First-principles data

At the PBEsol+D3 level, InGaS₃ in Cmc2₁ (-1.2% equibiaxial strain in (010)) shows an orientationally averaged effective hole mass (harmonic average) of 0.793 m0.

At the HSE06 level, Cs₂CdSnTeSe₃ in Cmc2₁ shows an energy relative to the Cm ordering of -4.188 meV atom⁻¹.

In experiments on Rb2MnF6 (P63mc), the volume is 15.67 Å³/atom (diffraction). According to PBEsol, Rb₂MnF₆ in P6₃mc (↑↓↑↓ spin stacking of (0001) planes) has a volume of 16.2 Å³ per atom.

At the HSE06+D3(BJ) level, SAsF₃ in Pnma shows a computed band gap of 3.62 eV.